Relaxed structures from a DFT study of Ce on Mo's site in MoTe2 (P63/mmc)

They can include metastable forms and reference structures, such as a clean host or a free molecule. Learned potentials proposed many of the starting structures, and made any amorphous part.

A periodic cell (CeMo17Te36, atomic moments summing to 1.7 μB), relaxed in r2SCAN+rVV10 with forces of up to 0.13 eV/Å left:
54
Lattice="10.6266 0 0 5.3133 9.2029 0 0 0 14.1809" pbc="T T T"
Te 1.948 0.922 1.615
Te 8.696 0.93 1.625
Te 10.626 4.297 1.624
Te 5.325 1.012 1.69
Te 8.886 7.181 1.719
Te 12.387 7.179 1.693
Te 3.506 4.072 1.784
Te 7.102 4.082 1.787
Te 5.312 7.174 1.782
Mo 3.64 1.986 3.549
Ce 10.646 2.048 3.542
Mo 5.294 5.099 3.549
Mo 7.158 8.132 3.549
Mo 14.084 8.123 3.548
Mo 10.649 8.198 3.55
Mo 6.991 1.994 3.551
Mo 8.854 5.211 3.553
Mo 12.394 5.229 3.55
Te 3.507 4.072 5.316
Te 7.1 4.082 5.314
Te 5.313 7.173 5.316
Te 5.323 1.009 5.41
Te 8.886 7.182 5.382
Te 12.389 7.179 5.405
Te 1.944 0.923 5.473
Te 8.701 0.932 5.465
Te 10.626 4.289 5.473
Te 3.544 2.047 8.838
Te 7.082 2.047 8.837
Te 10.627 2.045 8.829
Te 5.312 5.111 8.819
Te 8.849 5.112 8.836
Te 12.4 5.112 8.836
Te 7.081 8.176 8.837
Te 10.624 8.181 8.833
Te 14.17 8.179 8.835
Mo 1.773 1.026 10.626
Mo 5.316 1.024 10.627
Mo 8.861 1.028 10.625
Mo 3.552 4.098 10.625
Mo 7.078 4.098 10.625
Mo 10.629 4.093 10.625
Mo 5.315 7.15 10.624
Mo 8.858 7.161 10.626
Mo 12.399 7.163 10.624
Te 3.543 2.048 12.415
Te 7.083 2.047 12.415
Te 10.626 2.046 12.422
Te 5.312 5.112 12.429
Te 8.849 5.112 12.415
Te 12.401 5.114 12.414
Te 7.08 8.175 12.415
Te 10.626 8.178 12.419
Te 14.17 8.177 12.414

A periodic cell (CeMo17Te36, charge +2), relaxed in r2SCAN+rVV10:
54
Lattice="10.6266 0 0 5.3133 9.2029 0 0 0 14.1809" pbc="T T T"
Te 1.973 0.889 1.647
Te 8.68 0.927 1.647
Te 10.609 4.348 1.637
Te 8.891 7.184 1.702
Te 5.32 1.014 1.775
Te 7.123 4.085 1.815
Te 5.329 7.188 1.824
Te 12.39 7.176 1.792
Te 3.542 4.085 1.883
Ce 10.647 2.071 3.525
Mo 3.621 1.966 3.635
Mo 7.016 2.031 3.62
Mo 5.39 5.14 3.618
Mo 12.367 5.199 3.633
Mo 8.794 5.3 3.615
Mo 7.22 8.04 3.613
Mo 14.131 8.145 3.619
Mo 10.598 8.178 3.615
Te 3.55 4.093 5.338
Te 5.332 1.01 5.445
Te 7.132 4.085 5.399
Te 5.333 7.194 5.387
Te 12.395 7.186 5.424
Te 1.913 0.918 5.485
Te 8.754 0.967 5.48
Te 10.606 4.275 5.498
Te 8.891 7.181 5.523
Te 3.529 2.035 8.787
Te 7.078 2.037 8.79
Te 10.62 2.039 8.788
Te 5.293 5.099 8.775
Te 8.846 5.101 8.797
Te 12.383 5.101 8.787
Te 7.068 8.177 8.797
Te 10.62 8.176 8.793
Te 14.16 8.176 8.789
Mo 1.767 1.023 10.575
Mo 5.308 1.022 10.564
Mo 8.858 1.022 10.571
Mo 3.539 4.088 10.56
Mo 7.07 4.089 10.56
Mo 10.625 4.087 10.574
Mo 5.304 7.144 10.56
Mo 8.85 7.157 10.562
Mo 12.395 7.152 10.563
Te 3.539 2.044 12.374
Te 7.074 2.042 12.368
Te 10.621 2.039 12.382
Te 5.3 5.102 12.375
Te 8.836 5.107 12.364
Te 12.398 5.108 12.373
Te 7.069 8.163 12.366
Te 10.62 8.173 12.37
Te 14.161 8.166 12.367

A periodic cell (CeMo17Te36, charge -2), relaxed in r2SCAN+rVV10 with forces of up to 0.18 eV/Å left:
54
Lattice="10.6266 0 0 5.3133 9.2029 0 0 0 14.1809" pbc="T T T"
Te 1.926 0.951 1.603
Te 8.732 0.952 1.607
Te 10.641 4.263 1.604
Te 5.333 1.026 1.738
Te 12.409 7.175 1.742
Te 3.537 4.088 1.79
Te 7.109 4.092 1.775
Te 5.326 7.178 1.774
Te 8.872 7.17 1.759
Mo 3.587 2.004 3.544
Mo 7.061 2.028 3.545
Ce 10.639 2.051 3.541
Mo 5.329 5.123 3.545
Mo 8.877 5.148 3.544
Mo 12.385 5.168 3.544
Mo 7.122 8.178 3.544
Mo 10.647 8.194 3.544
Mo 14.148 8.167 3.546
Te 3.538 4.087 5.298
Te 7.109 4.092 5.312
Te 5.327 7.178 5.317
Te 8.873 7.168 5.329
Te 12.409 7.173 5.347
Te 5.332 1.025 5.351
Te 8.728 0.949 5.487
Te 1.926 0.95 5.484
Te 10.641 4.261 5.485
Te 3.559 2.056 8.845
Te 7.093 2.055 8.847
Te 10.64 2.054 8.843
Te 5.325 5.12 8.83
Te 8.862 5.121 8.845
Te 12.415 5.122 8.844
Te 7.095 8.182 8.845
Te 10.636 8.188 8.837
Te 14.182 8.185 8.844
Mo 1.79 1.032 10.634
Mo 5.328 1.029 10.637
Mo 8.871 1.034 10.636
Mo 3.566 4.105 10.635
Mo 7.091 4.105 10.636
Mo 10.643 4.105 10.636
Mo 5.328 7.158 10.635
Mo 8.872 7.169 10.635
Mo 12.41 7.17 10.634
Te 3.557 2.055 12.427
Te 7.095 2.054 12.426
Te 10.641 2.053 12.427
Te 5.325 5.119 12.44
Te 8.862 5.121 12.425
Te 12.415 5.122 12.426
Te 7.095 8.182 12.425
Te 10.638 8.185 12.433
Te 14.182 8.183 12.423

A periodic cell (CeMo17Te36, charge -1, atomic moments summing to 0.9 μB), relaxed in r2SCAN+rVV10 with forces of up to 0.11 eV/Å left:
54
Lattice="10.6266 0 0 5.3133 9.2029 0 0 0 14.1809" pbc="T T T"
Te 1.93 0.934 1.611
Te 8.71 0.944 1.607
Te 10.629 4.277 1.615
Te 5.337 1.009 1.694
Te 12.392 7.194 1.695
Te 3.489 4.064 1.792
Te 7.082 4.083 1.778
Te 5.302 7.166 1.778
Te 8.865 7.166 1.755
Mo 3.638 1.961 3.545
Mo 7.015 2.009 3.545
Ce 10.614 2.038 3.548
Mo 5.277 5.095 3.546
Mo 8.852 5.148 3.546
Mo 12.373 5.246 3.546
Mo 14.099 8.142 3.545
Mo 7.111 8.162 3.546
Mo 10.653 8.199 3.545
Te 3.489 4.063 5.298
Te 7.083 4.081 5.311
Te 5.301 7.166 5.312
Te 8.865 7.165 5.335
Te 5.338 1.008 5.395
Te 12.393 7.193 5.395
Te 1.931 0.935 5.478
Te 8.713 0.944 5.479
Te 10.629 4.274 5.478
Te 3.546 2.048 8.842
Te 7.083 2.049 8.842
Te 10.628 2.047 8.835
Te 5.311 5.112 8.823
Te 8.848 5.113 8.839
Te 12.402 5.115 8.84
Te 7.081 8.175 8.839
Te 10.624 8.18 8.835
Te 14.172 8.18 8.839
Mo 1.775 1.026 10.63
Mo 5.318 1.023 10.631
Mo 8.862 1.028 10.63
Mo 3.554 4.098 10.631
Mo 7.077 4.099 10.631
Mo 10.629 4.096 10.63
Mo 5.316 7.15 10.63
Mo 8.858 7.161 10.63
Mo 12.399 7.164 10.629
Te 3.545 2.047 12.421
Te 7.085 2.048 12.421
Te 10.628 2.046 12.426
Te 5.312 5.112 12.438
Te 8.849 5.113 12.421
Te 12.402 5.115 12.419
Te 7.081 8.175 12.421
Te 10.625 8.178 12.425
Te 14.171 8.178 12.419

A periodic cell (CeMo17Te36, charge +1, atomic moments summing to 0.9 μB), relaxed in r2SCAN+rVV10 with forces of up to 0.24 eV/Å left:
54
Lattice="10.6266 0 0 5.3133 9.2029 0 0 0 14.1809" pbc="T T T"
Te 1.938 0.916 1.589
Te 8.69 0.919 1.601
Te 10.614 4.307 1.606
Te 5.317 1.009 1.679
Te 8.871 7.19 1.698
Te 12.385 7.178 1.685
Te 3.506 4.075 1.77
Te 7.109 4.085 1.764
Te 5.315 7.159 1.764
Mo 3.626 1.987 3.537
Mo 6.986 2.002 3.539
Ce 10.629 2.04 3.515
Mo 5.309 5.089 3.534
Mo 8.844 5.23 3.542
Mo 12.38 5.216 3.538
Mo 7.145 8.126 3.54
Mo 14.094 8.108 3.547
Mo 10.631 8.195 3.535
Te 3.502 4.077 5.306
Te 7.104 4.08 5.312
Te 5.314 7.161 5.315
Te 8.701 0.927 5.449
Te 5.315 1.009 5.392
Te 10.61 4.295 5.446
Te 8.875 7.189 5.38
Te 12.381 7.178 5.392
Te 1.928 0.919 5.458
Te 3.541 2.044 8.85
Te 10.627 2.045 8.841
Te 5.313 5.109 8.839
Te 12.398 5.111 8.848
Te 10.626 8.181 8.844
Te 7.084 2.045 8.852
Te 8.854 5.111 8.851
Te 7.083 8.178 8.853
Te 14.17 8.177 8.853
Mo 1.772 1.03 10.642
Mo 5.316 1.023 10.639
Mo 8.864 1.029 10.64
Mo 3.551 4.098 10.639
Mo 7.081 4.098 10.64
Mo 10.632 4.093 10.641
Mo 5.317 7.151 10.639
Mo 8.861 7.163 10.639
Mo 12.398 7.165 10.639
Te 7.081 2.049 12.431
Te 10.625 2.047 12.438
Te 3.543 2.051 12.433
Te 5.311 5.112 12.446
Te 8.851 5.116 12.431
Te 12.4 5.117 12.433
Te 7.08 8.177 12.431
Te 10.625 8.181 12.44
Te 14.17 8.178 12.431

A periodic cell (CeMo17Te36, charge +1, atomic moments summing to 2.6 μB), relaxed in r2SCAN+rVV10:
54
Lattice="10.6266 0 0 5.3133 9.2029 0 0 0 14.1809" pbc="T T T"
Te 1.95 0.918 1.635
Te 8.689 0.927 1.639
Te 10.626 4.303 1.637
Te 5.32 1.012 1.728
Te 8.887 7.178 1.743
Te 12.385 7.176 1.731
Te 3.512 4.074 1.812
Te 7.101 4.08 1.806
Te 5.31 7.178 1.808
Mo 3.634 1.99 3.59
Mo 6.995 1.995 3.585
Ce 10.634 2.052 3.554
Mo 5.301 5.104 3.579
Mo 8.845 5.213 3.582
Mo 12.396 5.22 3.59
Mo 7.168 8.121 3.58
Mo 14.08 8.128 3.583
Mo 10.641 8.193 3.585
Te 3.516 4.077 5.349
Te 7.101 4.08 5.345
Te 5.312 7.177 5.344
Te 5.328 1.01 5.435
Te 8.885 7.178 5.419
Te 12.391 7.181 5.433
Te 1.932 0.929 5.492
Te 8.716 0.942 5.49
Te 10.625 4.28 5.496
Te 3.542 2.045 8.809
Te 7.084 2.045 8.811
Te 10.627 2.043 8.804
Te 5.311 5.11 8.795
Te 8.852 5.111 8.81
Te 12.398 5.111 8.808
Te 7.081 8.177 8.81
Te 10.624 8.178 8.81
Te 14.171 8.18 8.81
Mo 1.774 1.026 10.596
Mo 5.316 1.025 10.593
Mo 8.862 1.028 10.596
Mo 3.551 4.098 10.591
Mo 7.08 4.097 10.592
Mo 10.63 4.093 10.595
Mo 5.316 7.152 10.592
Mo 8.857 7.162 10.594
Mo 12.401 7.162 10.592
Te 3.543 2.049 12.388
Te 7.082 2.048 12.389
Te 10.627 2.046 12.398
Te 5.311 5.112 12.4
Te 8.849 5.113 12.388
Te 12.402 5.115 12.387
Te 7.08 8.176 12.39
Te 10.626 8.18 12.391
Te 14.169 8.177 12.388

A periodic cell (CeMo37Te76, atomic moments summing to 1.7 μB), relaxed in r2SCAN+rVV10:
114
Lattice="-12.3977 -9.2029 0 -14.1688 6.1353 0 -7.0844 0 -14.1809" pbc="T T T"
Te -17.512 -8.283 -12.542
Te -19.477 -4.867 -12.53
Te -28.247 -2.073 -12.451
Te -17.69 -1.953 -12.458
Te -21.26 -1.947 -12.46
Te -9.041 0.915 -12.545
Te -12.465 0.994 -12.457
Te -26.532 -5.118 -12.427
Te -22.975 -5.13 -12.381
Te -15.972 -5.134 -12.383
Te -14.178 -2.065 -12.423
Te -10.663 -2.088 -12.426
Te -24.76 -2.046 -12.43
Te -26.581 1.003 -12.436
Te -23.034 1.049 -12.426
Te -15.928 1.03 -12.439
Te -19.48 1.055 -12.421
Te -21.25 4.11 -12.413
Te -17.666 4.059 -12.431
Ce -19.48 -7.167 -10.63
Mo -15.81 -7.234 -10.627
Mo -28.3 -4.098 -10.628
Mo -24.769 -4.087 -10.628
Mo -14.173 -4.111 -10.626
Mo -21.249 -3.918 -10.627
Mo -17.698 -3.924 -10.627
Mo -8.901 -1.08 -10.628
Mo -26.526 -1.033 -10.627
Mo -23.016 -0.99 -10.627
Mo -19.475 -0.996 -10.627
Mo -15.931 -1 -10.627
Mo -12.419 -1.024 -10.628
Mo -24.834 2.018 -10.626
Mo -17.678 2.034 -10.628
Mo -14.172 2.039 -10.628
Mo -10.743 1.967 -10.629
Mo -21.26 2.065 -10.627
Mo -19.427 5.059 -10.628
Te -22.975 -5.132 -8.875
Te -15.972 -5.135 -8.87
Te -12.412 -5.133 -8.817
Te -28.247 -2.075 -8.804
Te -14.178 -2.064 -8.831
Te -10.663 -2.086 -8.829
Te -24.76 -2.048 -8.824
Te -17.69 -1.953 -8.796
Te -21.26 -1.947 -8.794
Te -23.034 1.049 -8.827
Te -15.928 1.03 -8.817
Te -12.463 0.995 -8.8
Te -19.479 1.055 -8.834
Te -21.249 4.111 -8.842
Te -17.666 4.059 -8.826
Te -14.136 4.085 -8.829
Te -17.513 -8.283 -8.716
Te -19.476 -4.869 -8.726
Te -9.04 0.915 -8.714
Te -19.482 -7.156 -5.346
Te -15.932 -7.155 -5.334
Te -12.396 -7.159 -5.327
Te -24.793 -4.089 -5.336
Te -21.259 -4.086 -5.337
Te -17.705 -4.086 -5.339
Te -14.168 -4.09 -5.337
Te -10.629 -4.092 -5.335
Te -23.026 -1.022 -5.333
Te -19.481 -1.02 -5.337
Te -15.937 -1.019 -5.335
Te -12.397 -1.023 -5.337
Te -8.853 -1.028 -5.337
Te -5.314 -1.029 -5.337
Te -21.254 2.044 -5.341
Te -17.713 2.045 -5.336
Te -14.17 2.047 -5.336
Te -10.632 2.049 -5.337
Te -15.94 5.113 -5.335
Mo -14.168 -8.182 -3.533
Mo -23.025 -5.111 -3.537
Mo -19.481 -5.109 -3.547
Mo -15.939 -5.109 -3.541
Mo -12.398 -5.111 -3.534
Mo -8.853 -5.111 -3.541
Mo -7.083 -2.05 -3.539
Mo -24.793 -2.047 -3.533
Mo -21.251 -2.043 -3.539
Mo -17.709 -2.043 -3.54
Mo -14.168 -2.044 -3.54
Mo -10.626 -2.045 -3.54
Mo -19.484 1.023 -3.54
Mo -15.94 1.025 -3.539
Mo -12.401 1.023 -3.54
Mo -8.857 1.023 -3.548
Mo -5.313 1.022 -3.547
Mo -17.711 4.089 -3.54
Mo -14.168 4.089 -3.541
Te -7.085 2.047 -1.754
Te -15.947 -7.154 -1.746
Te -12.396 -7.157 -1.735
Te -24.797 -4.095 -1.741
Te -21.25 -4.09 -1.744
Te -17.711 -4.091 -1.744
Te -14.173 -4.087 -1.742
Te -10.621 -4.088 -1.744
Te -7.085 -4.092 -1.74
Te -23.019 -1.018 -1.742
Te -19.479 -1.021 -1.744
Te -15.94 -1.02 -1.744
Te -12.397 -1.021 -1.744
Te -8.853 -1.02 -1.748
Te -5.314 -1.021 -1.745
Te -17.712 2.045 -1.743
Te -14.169 2.046 -1.74
Te -10.626 2.043 -1.746
Te -15.939 5.107 -1.742

A periodic cell (CeMo37Te76, charge -2), relaxed in r2SCAN+rVV10:
114
Lattice="-12.3977 -9.2029 0 -14.1688 6.1353 0 -7.0844 0 -14.1809" pbc="T T T"
Te -17.54 -8.278 -12.561
Te -19.482 -4.918 -12.559
Te -9.029 0.922 -12.561
Te -15.942 1.023 -12.451
Te -26.544 -5.122 -12.435
Te -22.997 -5.129 -12.406
Te -15.966 -5.132 -12.402
Te -28.285 -2.066 -12.439
Te -24.771 -2.05 -12.435
Te -14.189 -2.064 -12.435
Te -10.67 -2.084 -12.435
Te -21.265 -1.991 -12.436
Te -17.704 -1.995 -12.437
Te -26.584 1.001 -12.435
Te -23.035 1.045 -12.435
Te -19.489 1.047 -12.436
Te -12.449 1.003 -12.439
Te -21.257 4.119 -12.403
Te -17.674 4.058 -12.435
Ce -19.483 -7.165 -10.636
Mo -15.862 -7.198 -10.635
Mo -28.306 -4.106 -10.636
Mo -24.781 -4.094 -10.637
Mo -14.175 -4.102 -10.635
Mo -21.259 -4.01 -10.637
Mo -17.705 -4.01 -10.636
Mo -8.924 -1.072 -10.635
Mo -26.533 -1.043 -10.635
Mo -23.027 -0.986 -10.635
Mo -19.483 -0.989 -10.637
Mo -15.933 -0.996 -10.638
Mo -12.428 -1.041 -10.637
Mo -24.829 2.02 -10.635
Mo -17.693 2.023 -10.637
Mo -14.198 2.036 -10.637
Mo -10.704 2.009 -10.637
Mo -21.259 2.055 -10.635
Mo -19.419 5.067 -10.635
Te -22.997 -5.129 -8.869
Te -15.966 -5.132 -8.869
Te -21.257 4.119 -8.867
Te -12.414 -5.136 -8.834
Te -28.284 -2.067 -8.832
Te -24.771 -2.052 -8.836
Te -14.189 -2.062 -8.838
Te -10.672 -2.084 -8.835
Te -21.263 -1.993 -8.836
Te -17.703 -1.994 -8.838
Te -23.034 1.045 -8.835
Te -19.487 1.046 -8.836
Te -15.942 1.022 -8.825
Te -12.448 1.003 -8.835
Te -17.673 4.056 -8.838
Te -14.146 4.081 -8.838
Te -17.54 -8.278 -8.709
Te -19.481 -4.918 -8.714
Te -9.03 0.923 -8.71
Te -19.482 -7.157 -5.35
Te -15.933 -7.154 -5.341
Te -12.397 -7.159 -5.335
Te -24.794 -4.089 -5.343
Te -21.26 -4.086 -5.342
Te -17.706 -4.087 -5.344
Te -14.167 -4.088 -5.344
Te -10.63 -4.091 -5.343
Te -23.025 -1.023 -5.342
Te -19.481 -1.021 -5.344
Te -15.938 -1.021 -5.342
Te -12.397 -1.023 -5.344
Te -8.852 -1.029 -5.341
Te -5.315 -1.028 -5.342
Te -21.253 2.046 -5.346
Te -17.712 2.045 -5.342
Te -14.169 2.045 -5.344
Te -10.631 2.049 -5.343
Te -15.942 5.114 -5.343
Mo -19.482 -5.108 -3.551
Mo -8.857 1.022 -3.551
Mo -5.312 1.022 -3.551
Mo -14.17 -8.182 -3.538
Mo -23.026 -5.111 -3.541
Mo -15.94 -5.108 -3.545
Mo -12.398 -5.11 -3.54
Mo -8.854 -5.111 -3.55
Mo -24.793 -2.047 -3.54
Mo -21.252 -2.043 -3.544
Mo -17.71 -2.043 -3.544
Mo -14.169 -2.043 -3.544
Mo -10.627 -2.045 -3.545
Mo -7.083 -2.049 -3.54
Mo -19.484 1.022 -3.545
Mo -15.94 1.024 -3.544
Mo -12.4 1.023 -3.545
Mo -17.712 4.089 -3.544
Mo -14.169 4.089 -3.549
Te -7.084 2.046 -1.755
Te -15.945 -7.153 -1.749
Te -12.396 -7.158 -1.74
Te -24.798 -4.095 -1.745
Te -21.251 -4.09 -1.746
Te -17.711 -4.09 -1.746
Te -14.172 -4.087 -1.746
Te -10.62 -4.089 -1.748
Te -7.084 -4.094 -1.744
Te -23.02 -1.017 -1.747
Te -19.479 -1.022 -1.747
Te -15.94 -1.02 -1.746
Te -12.397 -1.021 -1.745
Te -8.855 -1.021 -1.749
Te -5.312 -1.021 -1.746
Te -17.712 2.045 -1.747
Te -14.168 2.047 -1.745
Te -10.626 2.043 -1.749
Te -15.938 5.106 -1.747

A periodic cell (CeMo37Te76, charge -1, atomic moments summing to 0.9 μB), relaxed in r2SCAN+rVV10 with forces of up to 0.12 eV/Å left:
114
Lattice="-12.3977 -9.2029 0 -14.1688 6.1353 0 -7.0844 0 -14.1809" pbc="T T T"
Te -9.059 0.906 -12.575
Te -17.532 -8.293 -12.543
Te -19.497 -4.893 -12.545
Te -28.268 -2.084 -12.462
Te -17.715 -1.964 -12.461
Te -26.558 -5.13 -12.431
Te -23.02 -5.13 -12.414
Te -15.998 -5.144 -12.378
Te -14.202 -2.071 -12.435
Te -10.686 -2.094 -12.43
Te -24.783 -2.05 -12.428
Te -21.282 -1.986 -12.435
Te -26.6 0.998 -12.437
Te -23.053 1.043 -12.439
Te -19.507 1.045 -12.428
Te -15.952 1.016 -12.449
Te -12.463 0.999 -12.438
Te -17.683 4.046 -12.434
Te -21.273 4.108 -12.411
Mo -15.828 -7.256 -10.633
Ce -19.533 -7.18 -10.634
Mo -28.32 -4.1 -10.634
Mo -24.794 -4.1 -10.635
Mo -14.191 -4.109 -10.633
Mo -21.294 -4.012 -10.635
Mo -17.743 -3.94 -10.634
Mo -8.931 -1.079 -10.633
Mo -26.559 -1.04 -10.633
Mo -23.04 -0.978 -10.632
Mo -19.488 -0.997 -10.633
Mo -15.95 -1.009 -10.634
Mo -12.445 -1.043 -10.634
Mo -24.845 2.008 -10.631
Mo -17.702 2.017 -10.634
Mo -14.21 2.028 -10.634
Mo -10.716 2.015 -10.635
Mo -21.285 2.055 -10.632
Mo -19.44 5.048 -10.634
Te -23.021 -5.132 -8.856
Te -15.998 -5.145 -8.889
Te -21.273 4.109 -8.855
Te -12.432 -5.138 -8.827
Te -28.267 -2.085 -8.805
Te -24.782 -2.052 -8.838
Te -14.201 -2.069 -8.833
Te -10.687 -2.091 -8.836
Te -21.282 -1.989 -8.832
Te -17.714 -1.964 -8.807
Te -23.051 1.043 -8.825
Te -19.506 1.044 -8.837
Te -15.951 1.015 -8.82
Te -12.462 1 -8.832
Te -17.682 4.046 -8.833
Te -14.16 4.074 -8.837
Te -17.533 -8.294 -8.724
Te -19.498 -4.893 -8.723
Te -9.059 0.909 -8.693
Te -19.481 -7.157 -5.348
Te -15.932 -7.155 -5.339
Te -12.395 -7.159 -5.332
Te -24.795 -4.088 -5.341
Te -21.259 -4.087 -5.34
Te -17.706 -4.085 -5.344
Te -14.168 -4.089 -5.342
Te -10.629 -4.091 -5.34
Te -23.026 -1.023 -5.339
Te -19.482 -1.021 -5.342
Te -15.937 -1.02 -5.339
Te -12.397 -1.023 -5.343
Te -8.852 -1.028 -5.339
Te -5.314 -1.028 -5.341
Te -21.254 2.045 -5.343
Te -17.712 2.045 -5.341
Te -14.169 2.046 -5.342
Te -10.631 2.049 -5.34
Te -15.94 5.113 -5.34
Mo -19.48 -5.109 -3.55
Mo -8.856 1.023 -3.55
Mo -14.168 -8.182 -3.537
Mo -23.026 -5.112 -3.541
Mo -15.94 -5.108 -3.545
Mo -12.398 -5.11 -3.539
Mo -8.854 -5.111 -3.546
Mo -24.792 -2.047 -3.537
Mo -21.251 -2.043 -3.543
Mo -17.709 -2.043 -3.544
Mo -14.168 -2.044 -3.544
Mo -10.627 -2.045 -3.544
Mo -7.082 -2.049 -3.54
Mo -19.483 1.023 -3.544
Mo -15.939 1.025 -3.543
Mo -12.399 1.022 -3.543
Mo -5.312 1.022 -3.55
Mo -17.711 4.089 -3.543
Mo -14.168 4.089 -3.546
Te -8.854 -1.02 -1.75
Te -7.084 2.047 -1.755
Te -15.945 -7.153 -1.75
Te -12.396 -7.157 -1.74
Te -24.797 -4.095 -1.744
Te -21.251 -4.091 -1.748
Te -17.711 -4.089 -1.747
Te -14.173 -4.087 -1.746
Te -10.622 -4.088 -1.746
Te -7.085 -4.093 -1.744
Te -23.019 -1.019 -1.745
Te -19.479 -1.021 -1.748
Te -15.939 -1.02 -1.746
Te -12.398 -1.022 -1.746
Te -5.313 -1.021 -1.745
Te -17.712 2.045 -1.747
Te -14.168 2.046 -1.744
Te -10.626 2.043 -1.748
Te -15.939 5.106 -1.746

A periodic cell (CeMo37Te76, charge +1, atomic moments summing to 0.9 μB), relaxed in r2SCAN+rVV10:
114
Lattice="-12.3977 -9.2029 0 -14.1688 6.1353 0 -7.0844 0 -14.1809" pbc="T T T"
Te -17.508 -8.294 -12.546
Te -19.486 -4.87 -12.544
Te -28.253 -2.077 -12.472
Te -10.7 -2.104 -12.468
Te -21.27 -1.951 -12.471
Te -17.7 -1.96 -12.474
Te -9.064 0.904 -12.546
Te -12.479 0.995 -12.475
Te -17.649 4.039 -12.473
Te -26.541 -5.118 -12.439
Te -22.989 -5.127 -12.407
Te -15.977 -5.131 -12.404
Te -14.189 -2.067 -12.438
Te -24.768 -2.046 -12.447
Te -26.587 1 -12.445
Te -23.041 1.049 -12.444
Te -15.942 1.024 -12.448
Te -19.493 1.052 -12.436
Te -21.258 4.13 -12.407
Ce -19.487 -7.152 -10.646
Mo -15.802 -7.225 -10.644
Mo -28.32 -4.103 -10.643
Mo -24.774 -4.087 -10.644
Mo -14.182 -4.112 -10.642
Mo -21.263 -3.931 -10.644
Mo -17.705 -3.934 -10.643
Mo -8.985 -1.107 -10.644
Mo -26.536 -1.04 -10.643
Mo -23.027 -0.986 -10.642
Mo -19.481 -1 -10.642
Mo -15.945 -1.009 -10.643
Mo -12.421 -1.029 -10.643
Mo -24.832 2.026 -10.641
Mo -17.699 2.04 -10.643
Mo -14.181 2.038 -10.643
Mo -10.766 1.981 -10.645
Mo -21.271 2.069 -10.642
Mo -19.361 5.031 -10.644
Te -22.989 -5.128 -8.883
Te -15.977 -5.132 -8.882
Te -21.257 4.132 -8.88
Te -12.417 -5.137 -8.837
Te -28.254 -2.076 -8.815
Te -14.189 -2.065 -8.847
Te -10.699 -2.101 -8.817
Te -24.768 -2.049 -8.838
Te -21.269 -1.953 -8.814
Te -17.7 -1.96 -8.811
Te -23.04 1.05 -8.839
Te -15.941 1.023 -8.838
Te -12.476 0.996 -8.812
Te -19.493 1.051 -8.849
Te -17.65 4.041 -8.814
Te -14.143 4.085 -8.847
Te -17.509 -8.293 -8.745
Te -19.486 -4.872 -8.742
Te -9.062 0.906 -8.744
Te -19.482 -7.157 -5.356
Te -15.932 -7.155 -5.343
Te -12.396 -7.159 -5.335
Te -24.793 -4.088 -5.346
Te -21.258 -4.085 -5.346
Te -17.705 -4.086 -5.347
Te -14.167 -4.09 -5.345
Te -10.63 -4.092 -5.343
Te -23.027 -1.022 -5.342
Te -19.481 -1.021 -5.345
Te -15.937 -1.02 -5.344
Te -12.398 -1.024 -5.345
Te -8.855 -1.029 -5.346
Te -5.313 -1.029 -5.345
Te -21.254 2.046 -5.348
Te -17.712 2.044 -5.344
Te -14.171 2.047 -5.345
Te -10.632 2.047 -5.348
Te -15.94 5.114 -5.342
Mo -23.024 -5.113 -3.551
Mo -19.48 -5.11 -3.558
Mo -15.939 -5.109 -3.55
Mo -8.854 -5.11 -3.551
Mo -17.709 -2.043 -3.55
Mo -10.626 -2.045 -3.55
Mo -19.484 1.023 -3.551
Mo -12.4 1.023 -3.551
Mo -8.856 1.022 -3.56
Mo -5.313 1.022 -3.558
Mo -14.167 4.089 -3.551
Mo -14.169 -8.182 -3.542
Mo -12.398 -5.111 -3.543
Mo -24.793 -2.047 -3.543
Mo -21.252 -2.043 -3.55
Mo -14.169 -2.044 -3.549
Mo -7.084 -2.05 -3.549
Mo -15.94 1.024 -3.549
Mo -17.711 4.088 -3.55
Te -15.947 -7.154 -1.758
Te -24.794 -4.097 -1.755
Te -21.251 -4.091 -1.759
Te -17.712 -4.091 -1.756
Te -14.173 -4.087 -1.753
Te -10.622 -4.087 -1.755
Te -7.085 -4.092 -1.753
Te -23.02 -1.018 -1.754
Te -19.48 -1.021 -1.756
Te -15.941 -1.02 -1.754
Te -12.398 -1.021 -1.756
Te -8.853 -1.02 -1.76
Te -5.314 -1.021 -1.758
Te -17.712 2.044 -1.756
Te -14.169 2.047 -1.753
Te -10.625 2.042 -1.76
Te -7.086 2.048 -1.766
Te -15.939 5.106 -1.755
Te -12.397 -7.158 -1.745

A periodic cell (CeMo17Te36, net moment 2 μB), relaxed in HSE06:
54
Lattice="10.6266 0 0 5.3133 9.2029 0 0 0 14.1809" pbc="T T T"
Te 1.954 0.918 1.643
Te 8.693 0.928 1.671
Te 5.319 1.004 1.707
Te 10.627 4.302 1.657
Te 8.888 7.185 1.726
Te 12.382 7.18 1.711
Te 3.509 4.073 1.806
Te 7.104 4.08 1.814
Te 5.313 7.178 1.806
Mo 3.645 1.99 3.546
Mo 6.974 1.988 3.548
Ce 10.657 2.045 3.544
Mo 5.295 5.104 3.547
Mo 8.847 5.235 3.548
Mo 12.403 5.235 3.548
Mo 7.165 8.114 3.546
Mo 14.078 8.11 3.546
Mo 10.64 8.194 3.547
Te 3.51 4.072 5.288
Te 7.104 4.079 5.28
Te 5.314 7.178 5.288
Te 1.953 0.918 5.445
Te 8.695 0.929 5.42
Te 5.318 1.003 5.387
Te 10.627 4.297 5.436
Te 8.887 7.185 5.368
Te 12.384 7.179 5.383
Te 5.312 5.112 8.848
Te 3.544 2.047 8.861
Te 7.082 2.047 8.861
Te 10.626 2.046 8.854
Te 8.85 5.113 8.86
Te 12.4 5.113 8.859
Te 7.081 8.177 8.861
Te 10.624 8.181 8.857
Te 14.17 8.179 8.859
Mo 1.773 1.027 10.628
Mo 5.317 1.024 10.629
Mo 8.862 1.028 10.627
Mo 3.552 4.098 10.628
Mo 7.08 4.098 10.628
Mo 10.63 4.094 10.627
Mo 5.316 7.152 10.627
Mo 8.859 7.162 10.627
Mo 12.399 7.163 10.626
Te 3.543 2.047 12.396
Te 7.083 2.046 12.396
Te 10.626 2.046 12.401
Te 5.312 5.112 12.407
Te 8.85 5.113 12.394
Te 12.4 5.114 12.394
Te 7.08 8.176 12.394
Te 10.626 8.179 12.398
Te 14.169 8.177 12.394
